Computed values

| Crystal | Space group | Method | V/N [Å^3/atom] | experiment |
|---|---|---|---|---|
| ZrPbS3 | Pnma | HSE06+D3 | 22.5 | volume = 23.63 Å³/atom (diffraction) |
| Nb4Sr5O15 | P-3c1 | r2SCAN meta-GGA | 13.3 | volume = 13.30 Å³/atom (293 K, diffraction) |
| Ga3Fe5Ge2 | P4/mmm | r2SCAN meta-GGA | 13.4 | - |
| Nb5Se8 | C2/m | DFT-LDA | 19.5 | - |
| Sr2NCl | R-3m | HSE06+D3 | 21.9 | volume = 22.81 Å³/atom (diffraction) |
| Sb4As3S | Pm | r2SCAN+rVV10 | 25.3 | - |
| SnTiO4 | I4_1md | r2SCAN+rVV10 | 11.2 | - |
| MgFeP | P4/nmm | r2SCAN meta-GGA | 14.7 | - |
| CuAu2AsO4 | P1 | HSE06 hybrid DFT | 16.2 | - |
| Sr4RhPt | C2/c | r2SCAN meta-GGA | 32.4 | - |
| NdP3O9 | C222_1 | r2SCAN meta-GGA | 13.5 | volume = 13.35 Å³/atom (diffraction) |
| Zr3Ni4As4 | Pm | r2SCAN meta-GGA | 16.1 | - |
| Er4Ba3O9 | R32 | r2SCANh | 16.5 | Er4Ba3O9 (R3): volume = 16.76 Å³/atom (diffraction) |
| C14 TiZn2 | P63/mmc | r2SCAN meta-GGA | 14.8 | volume = 15.19 Å³/atom (diffraction) |
| BaHf(PO4)2 | C2/m | r2SCAN meta-GGA | 14.9 | - |
| MnMoZr | Imma | r2SCAN meta-GGA | 16.9 | - |
| Sn3GeO8 | Immm | r2SCAN+rVV10 | 11.3 | - |
| MnCd6O8 | Fm-3m | r2SCAN meta-GGA | 13.2 | - |
| Y2B3C2 | Cmmm | optB86b-vdW | 12.0 | volume = 12.16 Å³/atom (diffraction) |
| ErPm3 | P6_3/mmc | r2SCAN meta-GGA | 33.5 | - |
| InSiSe3 | R-3 | vdW-DF-cx | 24.6 | - |
| Ti4CoSb2 | I4/mcm | r2SCAN+rVV10 | 18.2 | - |
| mullite-type Al5O9B | - | B3LYP | 11.1 | volume = 10.91 Å³/atom (diffraction) |
| ikunolite (Bi4S3) | - | optB86b-vdW | 28.2 | volume = 27.83 Å³/atom (diffraction) |
| HgWO4 | P2/c | r2SCAN meta-GGA | 13.1 | HgWO4 (C2/c): volume = 13.47 Å³/atom (295 K, diffraction) |
| Cd3Te2Se | Cc | r2SCAN meta-GGA | 33.0 | - |
| Y4TeS2 | R-3m | r2SCAN+rVV10 | 25.2 | - |
| K2CdIn7 | P-4m2 | r2SCAN meta-GGA | 29.5 | - |
| CdCu2SiSeS3 | Pmn2_1 | r2SCAN meta-GGA | 19.9 | - |
| PtBaO3 | P6_3mc | r2SCAN meta-GGA | 15.7 | - |
| ZrNi4As2 | P42/mnm | r2SCAN meta-GGA | 13.2 | - |
| TaTi2C | C2/m | r2SCAN meta-GGA | 14.3 | - |